Relaxed structures from a DFT study of interstitial Fe in ZrO2 (Pca21)

They can include metastable forms and reference structures, such as a clean host or a free molecule. Learned potentials proposed many of the starting structures, and made any amorphous part.

A periodic cell (FeO128Zr64, charge +5, atomic moments summing to 2.9 μB), relaxed in r2SCAN:
193
Lattice="0 10.1442 10.1948 0 10.1442 -10.1948 -10.5722 10.1442 0" pbc="T T T"
O -1.066 10.215 -8.865
O -3.862 15.018 -8.93
O -6.492 15.423 -8.914
O -1.913 12.95 -8.44
O -7.14 18.139 -8.357
Zr -5.445 14.01 -7.654
Zr -2.807 11.321 -7.612
Zr -8.051 16.377 -7.641
Zr -0.22 8.826 -7.513
O -9.381 20.175 -6.476
O -4.068 15.014 -6.375
O -6.722 15.392 -6.37
O -6.721 20.354 -6.372
O -1.478 10.265 -6.327
O -0.772 12.987 -5.854
O -3.38 17.414 -5.868
O -8.739 17.456 -5.946
O -6.008 18.037 -5.858
O -0.774 7.875 -5.805
O -3.386 12.303 -5.815
O -5.999 13.017 -5.802
O -8.763 22.519 -5.593
Zr -2.552 8.908 -5.073
Zr -5.145 11.303 -5.094
Zr -7.766 13.995 -5.106
Zr -2.495 14.015 -5.109
Zr -10.415 16.326 -5.084
Zr -5.12 16.37 -5.107
Zr -7.784 19.041 -5.094
Zr -10.524 21.456 -5.065
O -9.178 20.066 -3.878
O -1.226 5.237 -3.816
O -3.897 9.925 -3.819
O -1.256 10.274 -3.815
O -9.155 15.005 -3.825
O -3.888 14.986 -3.817
O -6.51 15.372 -3.836
O -1.246 15.371 -3.821
O -3.884 20.086 -3.828
O -6.521 20.451 -3.84
O -9.176 25.131 -3.822
O -6.529 10.306 -3.746
O -1.937 7.924 -3.258
O -1.914 12.973 -3.328
O -9.836 17.39 -3.312
O -4.574 17.381 -3.287
O -7.208 18.063 -3.325
O -1.948 18.07 -3.293
O -7.195 23.143 -3.323
O -4.576 12.295 -3.242
O -7.215 13.001 -3.237
O -9.92 22.398 -3.195
Zr -8.163 11.28 -2.677
Zr -0.188 3.869 -2.569
Zr -5.442 8.879 -2.56
Zr -0.144 8.941 -2.57
Zr -2.76 11.282 -2.619
Zr -5.415 14.024 -2.622
Zr -8.09 16.404 -2.583
Zr -2.812 16.383 -2.567
Zr -5.437 19.097 -2.558
Zr -8.095 21.448 -2.577
Zr -2.796 6.225 -2.55
Zr -0.168 13.99 -2.542
O -1.421 5.235 -1.273
O -4.007 9.895 -1.29
O -1.397 10.323 -1.274
O -9.357 15.019 -1.288
O -4.084 14.968 -1.256
O -6.652 15.367 -1.31
O -1.418 15.402 -1.277
O -9.328 20.057 -1.294
O -4.07 20.076 -1.268
O -6.704 20.459 -1.287
O -9.349 25.143 -1.278
O -6.893 10.398 -1.127
O -8.689 27.514 -0.872
O -0.676 7.928 -0.753
O -3.242 12.395 -0.824
O -5.993 18.069 -0.755
O -0.743 18.06 -0.775
O -3.366 22.485 -0.767
O -0.664 2.872 -0.734
O -3.366 7.251 -0.745
O -6.047 7.982 -0.718
O -8.609 12.387 -0.72
O -0.678 13.042 -0.697
O -8.604 17.343 -0.727
O -3.35 17.377 -0.736
O -8.609 22.46 -0.743
O -5.992 23.166 -0.719
O -6.11 12.781 -0.57
Zr -7.82 14.284 -0.054
Zr -10.418 26.527 -0.054
Zr -2.491 3.869 -0.01
Zr -5.107 6.223 -0.017
Zr -2.398 8.894 -0.01
Zr -4.672 11.31 0.018
Zr -2.417 14.084 0.012
Zr -10.427 16.399 0.011
Zr -5.084 16.419 -0.012
Zr -7.757 19.088 -0.018
Zr -2.467 19.073 0.002
Zr -10.376 21.456 -0.022
Zr -5.114 21.457 -0.002
Zr -7.77 24.16 -0.003
Zr -7.846 8.7 0.073
Zr -10.49 11.337 0.058
Fe -7.314 11.545 0.234
O -8.615 10.489 1.034
O -6.24 10.482 1.242
O -1.218 5.228 1.274
O -3.71 9.97 1.312
O -1.15 10.32 1.294
O -9.134 15.048 1.29
O -3.827 15.039 1.282
O -6.497 15.319 1.264
O -1.173 15.422 1.291
O -9.109 20.096 1.266
O -3.798 20.103 1.289
O -6.477 20.452 1.28
O -9.141 25.263 1.28
O -7.316 12.84 1.532
O -9.648 27.869 1.532
O -4.54 7.273 1.778
O -1.886 7.907 1.786
O -4.438 12.399 1.781
O -1.888 13.028 1.81
O -9.839 17.401 1.809
O -4.56 17.395 1.81
O -1.901 18.027 1.821
O -7.195 18.064 1.807
O -9.822 22.489 1.806
O -4.57 22.464 1.827
O -7.222 23.181 1.835
O -9.869 12.343 1.943
Zr -2.792 6.236 2.534
Zr -0.134 8.945 2.542
Zr -5.375 14.041 2.528
Zr -0.137 14.007 2.541
Zr -5.434 19.092 2.541
Zr -8.075 21.456 2.542
Zr -0.187 3.881 2.561
Zr -5.36 8.904 2.595
Zr -2.701 11.355 2.62
Zr -8.091 16.429 2.58
Zr -2.796 16.373 2.558
Zr -8.054 11.509 2.975
O -1.439 5.239 3.827
O -4.063 9.975 3.841
O -9.347 14.997 3.831
O -4.091 14.97 3.822
O -6.675 15.357 3.812
O -1.425 15.366 3.837
O -9.346 20.082 3.814
O -4.093 20.069 3.841
O -9.336 25.172 3.816
O -1.413 10.299 3.858
O -6.712 20.459 3.852
O -6.272 12.795 4.035
O -0.742 12.974 4.342
O -0.722 7.923 4.356
O -3.427 12.361 4.368
O -8.645 17.375 4.373
O -3.379 17.356 4.363
O -6.014 18.063 4.353
O -8.65 22.446 4.398
Zr -2.479 8.919 5.111
Zr -5.132 11.296 5.101
Zr -2.484 14.013 5.115
Zr -7.764 14.1 5.137
Zr -10.447 16.381 5.096
Zr -5.13 16.383 5.078
Zr -7.765 19.07 5.08
Zr -10.427 21.433 5.078
O -9.174 20.051 6.345
O -1.227 10.315 6.4
O -3.87 15.025 6.37
O -6.506 15.372 6.36
O -4.584 12.336 6.86
O -1.931 13.004 6.916
O -9.872 17.383 6.888
O -4.578 17.403 6.898
O -7.205 18.065 6.905
O -9.862 22.459 6.92
Zr -2.813 11.296 7.642
Zr -8.103 16.353 7.593
Zr -0.174 8.932 7.652
Zr -5.441 14.002 7.668
O -4.065 15.018 8.919
O -6.713 15.402 8.917
O -9.445 20.14 8.933
O -1.468 10.333 8.972

A periodic cell (FeO128Zr64, atomic moments summing to 2 μB), relaxed in r2SCAN:
193
Lattice="0 10.1442 10.1948 0 10.1442 -10.1948 -10.5722 10.1442 0" pbc="T T T"
O -1.21 10.327 -8.917
O -3.851 15.022 -8.912
O -6.494 15.362 -8.917
O -9.142 20.094 -8.921
O -1.924 13.018 -8.374
O -7.205 18.101 -8.39
Zr -0.163 8.959 -7.649
Zr -2.792 11.319 -7.649
Zr -5.417 14.023 -7.638
Zr -8.087 16.456 -7.634
O -1.416 10.325 -6.365
O -4.056 15.025 -6.365
O -6.693 15.43 -6.362
O -9.352 20.097 -6.37
O -0.71 7.948 -5.821
O -3.338 12.325 -5.82
O -5.965 13.017 -5.824
O -0.705 13.021 -5.824
O -8.644 17.424 -5.822
O -3.35 17.403 -5.822
O -5.995 18.1 -5.825
O -8.637 22.47 -5.827
Zr -2.477 8.955 -5.102
Zr -5.111 11.319 -5.096
Zr -2.476 14.025 -5.1
Zr -10.42 16.403 -5.083
Zr -5.115 16.404 -5.101
Zr -7.762 19.113 -5.096
Zr -10.407 21.468 -5.104
Zr -7.728 14.043 -5.035
O -1.218 5.252 -3.808
O -3.853 9.951 -3.817
O -6.498 10.323 -3.813
O -1.212 10.327 -3.818
O -9.146 15.039 -3.799
O -3.852 15.027 -3.819
O -6.484 15.401 -3.803
O -1.214 15.4 -3.823
O -9.142 20.102 -3.818
O -3.858 20.097 -3.817
O -6.498 20.475 -3.816
O -9.149 25.168 -3.826
O -1.932 7.95 -3.271
O -4.564 12.328 -3.275
O -1.931 13.023 -3.273
O -9.863 17.411 -3.271
O -4.571 17.41 -3.276
O -7.22 18.097 -3.273
O -1.932 18.096 -3.274
O -9.862 22.477 -3.283
O -7.221 23.172 -3.284
O -7.19 13.002 -3.241
Zr -8.095 11.314 -2.555
Zr -2.797 11.323 -2.553
Zr -0.159 14.029 -2.556
Zr -2.801 16.4 -2.556
Zr -5.445 19.103 -2.552
Zr -8.09 21.475 -2.551
Zr -0.159 3.883 -2.548
Zr -2.802 6.256 -2.542
Zr -5.439 8.956 -2.547
Zr -0.158 8.967 -2.547
Zr -5.432 14.019 -2.541
Zr -8.089 16.405 -2.54
O -1.425 5.255 -1.264
O -4.063 9.952 -1.269
O -6.71 10.33 -1.271
O -1.42 10.333 -1.267
O -9.357 15.024 -1.263
O -4.065 15.03 -1.274
O -6.713 15.394 -1.268
O -1.423 15.401 -1.282
O -9.355 20.107 -1.272
O -4.078 20.101 -1.266
O -6.718 20.471 -1.265
O -9.354 25.179 -1.284
O -5.98 23.153 -0.795
O -0.706 2.876 -0.723
O -3.351 7.257 -0.718
O -0.707 7.95 -0.724
O -5.988 7.954 -0.719
O -8.636 12.326 -0.727
O -3.364 12.337 -0.742
O -5.986 13.029 -0.708
O -0.714 13.027 -0.725
O -8.642 17.395 -0.721
O -3.355 17.402 -0.724
O -6.001 18.078 -0.739
O -0.71 18.091 -0.725
O -8.65 22.494 -0.746
O -3.352 22.468 -0.721
O -8.642 27.553 -0.737
Zr -7.73 24.183 -0.058
Zr -2.481 3.878 -0.006
Zr -5.122 6.25 0.001
Zr -7.767 8.962 -0.017
Zr -2.474 8.959 -0.009
Zr -10.409 11.323 -0.005
Zr -5.126 11.323 -0.002
Zr -7.771 14.025 -0.003
Zr -2.495 14.036 -0.027
Zr -10.416 16.391 0.001
Zr -5.132 16.384 -0.011
Zr -7.762 19.086 -0.011
Zr -2.484 19.097 0.001
Zr -10.4 21.482 0.005
Zr -5.131 21.471 0.005
Zr -10.411 26.541 -0.007
O -1.218 5.252 1.28
O -3.861 9.942 1.276
O -6.504 10.326 1.276
O -1.218 10.325 1.277
O -9.149 15.018 1.278
O -3.879 15.012 1.276
O -6.509 15.397 1.275
O -1.272 15.442 1.265
O -9.165 20.057 1.259
O -3.848 20.093 1.285
O -6.467 20.4 1.272
O -9.128 25.188 1.265
O -7.083 23.01 1.635
O -4.58 7.25 1.832
O -1.937 7.948 1.819
O -9.862 12.324 1.821
O -4.595 12.309 1.832
O -7.227 13.022 1.825
O -1.981 12.995 1.774
O -9.872 17.383 1.836
O -4.585 17.39 1.813
O -7.223 18.082 1.83
O -1.946 18.107 1.839
O -4.543 22.475 1.817
O -9.864 27.556 1.813
O -9.86 22.465 1.851
Zr -0.158 3.88 2.542
Zr -2.798 6.249 2.546
Zr -0.169 8.942 2.539
Zr -5.439 8.96 2.543
Zr -8.09 11.321 2.542
Zr -2.814 11.306 2.541
Zr -5.452 14.022 2.54
Zr -8.091 16.387 2.545
Zr -2.829 16.405 2.541
Zr -0.323 14.049 2.574
Zr -5.426 19.079 2.557
Zr -8.051 21.331 2.551
Fe -8.504 23.758 2.74
O -1.424 5.251 3.825
O -4.064 9.947 3.829
O -6.708 10.327 3.824
O -1.421 10.323 3.825
O -9.358 15.017 3.825
O -4.087 15.024 3.83
O -6.716 15.39 3.821
O -9.343 20.051 3.829
O -4.057 20.094 3.83
O -6.679 20.443 3.849
O -9.388 25.199 3.831
O -1.481 15.414 3.856
O -0.714 7.943 4.37
O -3.36 12.329 4.359
O -5.998 13.019 4.372
O -0.753 13.016 4.387
O -8.63 17.382 4.386
O -3.369 17.415 4.366
O -5.999 18.076 4.375
O -8.645 22.457 4.393
Zr -2.477 8.956 5.096
Zr -5.124 11.324 5.088
Zr -7.772 14.025 5.086
Zr -2.511 14.02 5.12
Zr -10.411 16.389 5.087
Zr -5.129 16.392 5.095
Zr -7.762 19.076 5.11
Zr -10.409 21.46 5.085
O -1.216 10.33 6.377
O -3.862 15.037 6.382
O -6.51 15.403 6.366
O -9.15 20.093 6.372
O -4.562 12.341 6.894
O -1.941 13.027 6.942
O -9.864 17.406 6.913
O -4.576 17.404 6.926
O -7.218 18.097 6.931
O -9.861 22.477 6.913
Zr -0.162 8.956 7.641
Zr -2.806 11.322 7.647
Zr -5.439 14.033 7.62
Zr -8.099 16.398 7.63
O -1.43 10.32 8.927
O -4.068 15.024 8.927
O -6.699 15.418 8.908
O -9.357 20.097 8.921

A periodic cell (FeO64Zr32, charge +5, atomic moments summing to 2.9 μB), relaxed in r2SCAN:
97
Lattice="10.5722 0 0 5.2861 -10.1442 0 5.2861 0 -10.1948" pbc="T T T"
Zr 10.66 -9 -10.182
Zr 16.043 -8.976 -10.184
Zr 10.642 -3.889 -10.157
Zr 13.311 -1.251 -10.176
Zr 8.096 -1.203 -10.149
Zr 18.499 -6.409 -9.957
Zr 16.002 -3.728 -10.018
Zr 13.372 -6.507 -9.775
O 14.674 -5.003 -8.996
O 14.669 -9.96 -8.893
O 19.946 -9.981 -8.905
O 12.032 -5.18 -8.934
O 9.399 -4.959 -8.881
O 6.695 -0.158 -8.911
O 12.044 -0.165 -8.889
O 17.332 -5.149 -8.799
O 11.623 -7.748 -8.724
O 14.12 -2.318 -8.558
O 16.808 -7.783 -8.535
O 11.361 -2.807 -8.485
O 8.732 -2.224 -8.447
O 8.825 -7.363 -8.336
O 6.122 -2.785 -8.336
O 14.149 -7.372 -8.164
Zr 10.503 -6.26 -7.663
Zr 13.086 -3.85 -7.677
Zr 13.071 -9.037 -7.603
Zr 18.364 -8.985 -7.595
Zr 15.824 -6.224 -7.568
Zr 7.855 -3.821 -7.571
Zr 5.146 -1.157 -7.611
Zr 10.466 -1.186 -7.64
O 9.162 -9.99 -6.35
O 11.835 -5.235 -6.383
O 9.229 -4.891 -6.381
O 14.484 -4.849 -6.417
O 6.54 -0.177 -6.37
O 11.787 -0.138 -6.355
O 14.486 -9.915 -6.342
O 6.572 -5.231 -6.248
O 12.432 -7.904 -5.948
O 9.871 -7.29 -5.851
O 12.488 -2.831 -5.95
O 9.834 -2.23 -5.923
O 7.202 -7.912 -5.838
O 15.188 -7.198 -5.755
O 7.207 -2.854 -5.807
O 4.562 -2.21 -5.843
Zr 8.184 -6.232 -5.201
Zr 13.346 -6.219 -5.189
Zr 10.746 -8.968 -5.086
Zr 15.996 -8.92 -5.114
Zr 10.746 -3.895 -5.101
Zr 5.429 -3.848 -5.077
Zr 8.124 -1.162 -5.147
Zr 13.351 -1.214 -5.109
O 9.342 -9.988 -3.818
O 14.675 -9.913 -3.783
O 12.026 -5.277 -3.774
O 9.453 -4.919 -3.791
O 14.582 -4.855 -3.809
O 6.699 -0.238 -3.829
O 11.961 -0.136 -3.834
O 6.935 -5.299 -3.692
O 13.773 -7.416 -3.453
O 11.318 -2.795 -3.408
O 8.708 -2.143 -3.431
O 11.19 -8.014 -3.282
O 8.559 -7.32 -3.273
O 6.057 -2.925 -3.278
O 3.348 -2.201 -3.314
O 6.05 -7.676 -3.146
Zr 7.832 -9.198 -2.568
Zr 5.108 -1.251 -2.565
Zr 10.402 -1.185 -2.571
Zr 12.99 -9.079 -2.54
Zr 10.446 -6.302 -2.475
Zr 15.091 -6.315 -2.458
Zr 12.927 -3.818 -2.51
Zr 7.875 -3.649 -2.496
Fe 7.225 -6.458 -2.335
O 8.534 -5.451 -1.5
O 6.111 -5.405 -1.366
O 1.184 -0.102 -1.27
O 14.381 -10.116 -1.24
O 9.132 -10.031 -1.249
O 11.438 -5.096 -1.193
O 3.49 -5.029 -1.182
O 6.464 -0.254 -1.25
O 9.594 -2.543 -1.058
O 7.238 -7.76 -1.029
O 12.398 -7.903 -0.88
O 12.343 -2.728 -0.779
O 4.465 -2.313 -0.826
O 4.359 -7.43 -0.73
O 7.11 -2.949 -0.745
O 9.809 -7.347 -0.644

A periodic cell (FeO128Zr64, charge +5, atomic moments summing to 2.9 μB), relaxed in r2SCAN with forces of up to 0.12 eV/Å left:
193
Lattice="0 10.1442 10.1948 0 10.1442 -10.1948 -10.5722 10.1442 0" pbc="T T T"
O -1.227 10.36 -8.903
O -6.51 15.376 -8.889
O -9.132 20.122 -8.906
O -7.191 18.08 -8.417
O -1.808 12.978 -8.135
Zr -0.127 8.976 -7.636
Zr -2.812 11.257 -7.595
Zr -5.44 14.056 -7.633
Zr -8.094 16.441 -7.62
O -1.402 10.37 -6.359
O -4.054 15.052 -6.383
O -6.694 15.412 -6.363
O -9.332 20.133 -6.36
O -3.383 12.361 -5.865
O -5.993 13.016 -5.876
O -3.37 17.441 -5.873
O -8.665 22.534 -5.878
O -0.707 7.971 -5.849
O -8.631 17.434 -5.835
O -6.005 18.114 -5.835
O -0.659 13.103 -5.739
Zr -2.472 9.004 -5.141
Zr -5.136 11.355 -5.063
Zr -7.763 14.057 -5.088
Zr -2.479 14.055 -5.118
Zr -10.402 16.425 -5.079
Zr -5.138 16.404 -5.098
Zr -7.762 19.115 -5.103
Zr -10.41 21.511 -5.083
O -1.117 5.204 -3.802
O -3.859 9.955 -3.812
O -6.509 10.333 -3.812
O -1.223 10.356 -3.814
O -9.099 15.022 -3.756
O -3.871 15.044 -3.827
O -6.5 15.424 -3.803
O -1.246 15.441 -3.833
O -9.159 20.095 -3.817
O -3.918 20.144 -3.848
O -6.49 20.526 -3.795
O -9.174 25.178 -3.807
O -1.883 7.981 -3.418
O -7.33 23.088 -3.378
O -4.578 12.336 -3.261
O -7.205 13.009 -3.313
O -1.965 13.04 -3.288
O -9.83 17.441 -3.315
O -4.576 17.439 -3.305
O -7.222 18.121 -3.277
O -1.967 18.153 -3.27
O -9.893 22.462 -3.244
Zr -5.467 8.989 -2.554
Zr -0.16 8.97 -2.594
Zr -0.2 14.041 -2.559
Zr -2.821 16.41 -2.558
Zr -0.085 3.875 -2.48
Zr -2.727 6.519 -2.454
Zr -8.085 11.344 -2.549
Zr -2.802 11.342 -2.538
Zr -5.462 14.041 -2.54
Zr -8.107 16.428 -2.533
Zr -5.489 19.081 -2.549
Zr -8.163 21.41 -2.53
O -1.964 4.727 -1.503
O -4.088 9.938 -1.255
O -1.438 10.231 -1.256
O -6.718 10.338 -1.271
O -4.1 15.051 -1.261
O -1.47 15.405 -1.273
O -4.079 20.185 -1.274
O -6.749 20.461 -1.255
O -9.513 15.142 -1.207
O -6.779 15.396 -1.246
O -9.408 20.074 -1.248
O -9.436 25.176 -1.237
O -6.888 25.521 -1.211
O -0.94 7.62 -1.012
O -6.044 7.934 -0.767
O -8.668 12.414 -0.795
O -8.698 27.6 -0.761
O -3.447 7.228 -0.7
O -3.361 12.323 -0.71
O -6.009 13.034 -0.717
O -0.764 13.001 -0.745
O -3.385 17.441 -0.741
O -8.679 17.476 -0.717
O -6.017 18.102 -0.731
O -0.741 18.103 -0.728
O -8.692 22.471 -0.743
O -6.147 23.098 -0.74
O -0.712 2.865 -0.603
Zr -7.785 8.977 -0.004
Zr -2.527 8.979 0.019
Zr -10.387 11.331 0.023
Zr -5.133 11.349 0.003
Zr -7.77 14.035 0.045
Zr -2.502 14.041 0.001
Zr -5.141 16.407 0.004
Zr -7.78 19.126 0.023
Zr -2.488 19.069 0.042
Zr -10.439 21.492 0.001
Zr -5.198 21.453 -0.004
Zr -10.444 26.558 0.004
Zr -5.224 6.306 0.057
Zr -10.356 16.53 0.144
Zr -7.893 24.131 0.1
Zr -2.516 3.699 0.434
O -1.192 5.181 1.181
O -3.853 5 1.274
O -3.85 9.967 1.29
O -6.503 10.338 1.283
O -1.235 10.332 1.283
O -3.86 15.043 1.313
O -9.095 15.094 1.331
O -6.478 15.429 1.306
O -1.229 15.417 1.277
O -9.149 20.137 1.302
O -3.9 20.145 1.275
O -6.483 20.526 1.289
O -9.161 25.214 1.326
O -4.303 22.704 1.499
O -1.833 7.897 1.707
O -4.568 7.318 1.796
O -4.574 12.344 1.847
O -9.796 12.377 1.792
O -7.184 13.048 1.83
O -4.561 17.439 1.808
O -9.801 17.485 1.85
O -7.196 18.141 1.825
O -1.934 18.129 1.835
O -9.819 22.545 1.779
O -7.146 23.133 1.835
O -9.854 27.585 1.812
O -1.923 13.051 1.851
Zr -5.452 8.983 2.549
Zr -8.078 11.343 2.547
Zr -0.145 14.069 2.541
Zr -2.81 16.433 2.543
Zr -5.443 19.113 2.544
Zr -0.049 3.9 2.595
Zr -2.793 6.315 2.556
Zr -0.163 9.028 2.575
Zr -2.809 11.362 2.553
Zr -5.428 14.053 2.562
Zr -8.022 16.448 2.586
Zr -8.092 21.485 2.581
O -1.399 5.292 3.778
O -4.074 9.989 3.822
O -1.429 10.346 3.834
O -6.692 10.367 3.841
O -9.321 15.085 3.846
O -6.68 15.428 3.841
O -1.406 15.449 3.806
O -9.354 20.121 3.842
O -4.072 20.131 3.824
O -6.711 20.469 3.834
O -4.048 15.051 3.908
O -9.351 25.186 3.866
O -0.741 7.965 4.344
O -3.367 12.36 4.411
O -0.719 13.031 4.366
O -6.006 13.056 4.399
O -8.642 17.435 4.394
O -3.377 17.44 4.362
O -6 18.09 4.357
O -8.652 22.499 4.372
Zr -5.165 11.333 5.033
Zr -7.815 14.074 5.039
Zr -2.412 14.074 4.978
Zr -2.489 8.949 5.075
Zr -10.433 16.416 5.089
Zr -5.131 16.473 5.104
Zr -7.778 19.127 5.11
Zr -10.391 21.484 5.091
O -1.218 10.338 6.373
O -6.564 15.452 6.378
O -9.153 20.119 6.385
O -3.661 14.977 6.52
O -1.974 12.972 6.933
O -9.899 17.428 6.904
O -4.526 17.381 6.936
O -7.207 18.097 6.907
O -9.911 22.486 6.916
O -4.473 12.596 7.077
Zr -2.754 11.081 7.606
Zr -8.177 16.464 7.65
Zr -0.15 8.956 7.668
Zr -5.926 14.032 7.696
Fe -3.272 13.824 7.881
O -1.446 10.308 8.947
O -4.348 14.895 8.878
O -9.36 20.131 8.93
O -3.275 12.528 9.183

A periodic cell (FeO64Zr32, charge +5, net moment 3 μB), relaxed in HSE06 with forces of up to 0.11 eV/Å left:
97
Lattice="10.5722 0 0 5.2861 -10.1442 0 5.2861 0 -10.1948" pbc="T T T"
Zr 13.28 -6.045 -10.155
Zr 15.999 -3.893 -10.174
Zr 10.729 -3.817 -10.171
Zr 10.681 -8.934 -10.102
Zr 18.71 -6.149 -10.147
Zr 7.945 -1.462 -10.118
Zr 13.496 -1.276 -10.116
Zr 16.673 -8.9 -10.028
Fe 13.925 -8.805 -9.984
O 15.058 -9.861 -9.054
O 12.631 -9.784 -9.137
O 12.021 -5.154 -8.851
O 14.687 -5.039 -8.892
O 9.406 -4.859 -8.861
O 15.074 -0.071 -8.862
O 17.74 -10.141 -8.801
O 17.346 -5.084 -8.849
O 13.907 -7.527 -8.679
O 6.272 -2.519 -8.721
O 8.744 -7.356 -8.533
O 11.411 -2.705 -8.503
O 14.119 -2.42 -8.457
O 8.763 -2.181 -8.418
O 11.329 -7.85 -8.307
O 16.783 -7.758 -8.328
Zr 10.355 -6.268 -7.597
Zr 15.751 -6.226 -7.57
Zr 13.022 -3.852 -7.551
Zr 7.82 -3.821 -7.586
Zr 10.467 -1.216 -7.555
Zr 5.14 -1.387 -7.437
Zr 18.476 -8.754 -7.31
Zr 13.009 -8.709 -7.212
O 14.335 -10.06 -6.37
O 6.409 -0.049 -6.427
O 6.426 -5.201 -6.309
O 11.695 -5.226 -6.306
O 9.039 -4.944 -6.3
O 14.379 -4.946 -6.329
O 11.674 -0.069 -6.323
O 9.052 -10.105 -6.236
O 14.744 -7.492 -6.164
O 6.925 -2.7 -6.055
O 9.517 -7.497 -6.018
O 9.683 -2.319 -5.966
O 12.305 -2.783 -5.942
O 4.351 -2.355 -5.822
O 12.193 -7.806 -5.652
O 17.519 -7.81 -5.75
Zr 15.871 -8.955 -5.075
Zr 10.63 -3.885 -5.054
Zr 8.008 -1.234 -5.1
Zr 10.569 -9.001 -4.996
Zr 8.024 -6.235 -4.983
Zr 13.313 -6.201 -5.019
Zr 5.375 -3.908 -5.016
Zr 13.25 -1.266 -4.997
O 6.633 -0.209 -3.852
O 14.56 -10.013 -3.81
O 11.928 -5.29 -3.757
O 6.679 -5.213 -3.754
O 9.349 -4.965 -3.77
O 14.583 -4.924 -3.794
O 11.886 -0.175 -3.825
O 9.263 -10.011 -3.676
O 13.981 -7.351 -3.41
O 11.308 -2.821 -3.401
O 8.644 -2.294 -3.434
O 5.967 -7.921 -3.276
O 8.647 -7.338 -3.292
O 6.007 -2.835 -3.312
O 3.359 -2.262 -3.293
O 11.229 -7.997 -3.231
Zr 7.639 -8.999 -2.638
Zr 13.047 -9.008 -2.608
Zr 12.995 -3.914 -2.567
Zr 5.076 -6.263 -2.498
Zr 10.418 -6.311 -2.528
Zr 7.769 -3.861 -2.51
Zr 5.116 -1.236 -2.497
Zr 10.366 -1.193 -2.528
O 3.824 -4.863 -1.252
O 14.35 -9.978 -1.209
O 11.707 -5.294 -1.197
O 6.471 -5.235 -1.218
O 9.127 -4.989 -1.249
O 6.501 -0.194 -1.244
O 1.057 -0.144 -1.243
O 8.837 -9.966 -1.131
O 12.624 -7.776 -0.911
O 12.37 -2.912 -0.903
O 9.771 -2.33 -0.887
O 7.172 -2.848 -0.781
O 4.457 -2.198 -0.758
O 7.312 -7.926 -0.697
O 4.634 -7.24 -0.738
O 9.808 -7.632 -0.588

A periodic cell (FeO64Zr32, charge +4, net moment 2 μB), relaxed in HSE06:
97
Lattice="10.5722 0 0 5.2861 -10.1442 0 5.2861 0 -10.1948" pbc="T T T"
Zr 18.717 -6.181 -10.175
Zr 10.745 -3.837 -10.184
Zr 13.481 -1.241 -10.165
Zr 10.714 -8.923 -10.118
Zr 16.492 -8.919 -10.129
Zr 8.051 -1.387 -10.147
Fe 13.873 -8.742 -9.981
O 12.591 -9.795 -9.15
O 15.009 -9.91 -9.017
O 20.249 -10.114 -8.852
O 12.018 -5.185 -8.892
O 17.333 -5.146 -8.89
O 14.674 -4.98 -8.907
O 9.391 -4.856 -8.892
O 12.336 -0.046 -8.869
O 13.879 -7.487 -8.674
O 6.169 -2.64 -8.587
O 8.718 -7.312 -8.479
O 16.739 -7.82 -8.387
O 11.351 -2.782 -8.44
O 14.016 -2.316 -8.397
O 8.709 -2.176 -8.403
O 11.304 -7.882 -8.277
Zr 10.377 -6.255 -7.613
Zr 15.756 -6.243 -7.635
Zr 7.802 -3.856 -7.621
Zr 13.027 -3.872 -7.583
Zr 10.455 -1.182 -7.619
Zr 18.448 -8.856 -7.473
Zr 5.092 -1.335 -7.475
Zr 13.04 -8.747 -7.243
O 14.375 -10.052 -6.369
O 6.455 -5.253 -6.358
O 14.425 -4.928 -6.353
O 6.442 -0.089 -6.446
O 11.719 -0.135 -6.352
O 9.069 -10.049 -6.256
O 11.745 -5.253 -6.333
O 9.079 -4.916 -6.333
O 14.827 -7.473 -6.155
O 9.677 -7.386 -5.914
O 12.426 -2.868 -5.857
O 7.069 -2.809 -5.943
O 9.786 -2.265 -5.909
O 17.627 -7.881 -5.81
O 4.463 -2.279 -5.779
O 12.306 -7.867 -5.624
Zr 15.936 -8.968 -5.117
Zr 5.422 -3.928 -5.062
Zr 10.673 -3.886 -5.07
Zr 8.058 -1.24 -5.1
Zr 10.609 -8.985 -5.017
Zr 8.063 -6.255 -5.045
Zr 13.348 -6.192 -5.039
Zr 13.29 -1.25 -5.018
O 6.665 -0.211 -3.864
O 14.601 -9.983 -3.825
O 11.953 -5.286 -3.784
O 6.692 -5.226 -3.802
O 9.35 -4.943 -3.8
O 14.607 -4.904 -3.813
O 11.921 -0.179 -3.84
O 9.292 -9.996 -3.708
O 13.98 -7.306 -3.369
O 8.646 -2.24 -3.364
O 5.983 -7.917 -3.323
O 8.649 -7.312 -3.296
O 6.007 -2.858 -3.301
O 11.295 -2.849 -3.337
O 3.352 -2.223 -3.254
O 11.241 -8.003 -3.206
Zr 7.67 -8.98 -2.646
Zr 13.075 -8.995 -2.615
Zr 7.774 -3.865 -2.553
Zr 13.013 -3.907 -2.566
Zr 5.1 -6.257 -2.527
Zr 10.415 -6.301 -2.545
Zr 5.144 -1.232 -2.542
Zr 10.392 -1.175 -2.531
O 6.501 -5.223 -1.263
O 3.856 -4.865 -1.269
O 9.168 -4.914 -1.283
O 6.537 -0.209 -1.279
O 1.116 -0.134 -1.265
O 14.397 -9.961 -1.236
O 11.751 -5.291 -1.236
O 8.927 -9.882 -1.143
O 12.641 -7.844 -0.858
O 7.216 -2.87 -0.756
O 12.454 -2.915 -0.824
O 9.841 -2.261 -0.813
O 7.289 -7.873 -0.743
O 4.654 -7.231 -0.734
O 4.535 -2.162 -0.747
O 9.798 -7.467 -0.608
Zr 8.04 -6.027 -0.023
Zr 10.747 -3.891 -0.003
